First-principles data

| compound | symmetry | system | method | bulk modulus [GPa] | lab value |
|---|---|---|---|---|---|
| α-Sn | Fd-3m | - | DFT-LDA | 45 | bulk modulus 43 GPa (diamond cubic (alpha)) |
| GaIn₂AsSb₂ | Imm2 | - | PET-OMAD-S+D3(BJ) (machine-learned potential) | 52 | - |
| ordered Sn₀.₂₅Si₀.₇₅C | Pmm2 | - | GGA-PBEsol | 197 | - |
| L12 PdCu₃ | Pm-3m | - | EAM (force field) | 123 | - |
| ordered Al₀.₅In₀.₅ | P4/mmm | - | GGA-PBEsol | 55 | - |
| SnPbSi₆ | R3m | - | MACE-MPA-0 (machine-learned potential) | 60 | - |
| RhNiAl₂ | P4/mmm | - | GGA-PBE | 173 | - |
| ordered AlAs₀.₅Sb₀.₅ | P4/mmm | - | r²SCAN | 76 | - |
| MnCu2In | Fm-3m | - | MACE-MPA-0 (machine-learned potential) | 110 | - |
| KBiHf₂O₆ | P4/mmm | - | r²SCAN | 180 | - |
| calcite-type aluminium orthoborate | - | - | r²SCAN | 227 | bulk modulus 207.2 GPa (synchrotron powder XRD in a diamond anvil cell at room temperature) |
| YGa3 | Pm-3m | on the lattice of YAl3 | GGA-PBEsol | 74 | - |
| Cu (copper) | - | - | GGA-PBEsol | 166 | bulk modulus 133 GPa (298 K) |
| ordered Cd₀.₅Zn₀.₅S₀.₇₅Se₀.₂₅ | P3m1 | - | r²SCAN | 63 | - |
| RuCo2Al | Fm-3m | - | GGA-PBEsol | 217 | - |
| Ti₃V₃Al₂C₄ | P3m1 | - | MACE-MPA-0 (machine-learned potential) | 199 | - |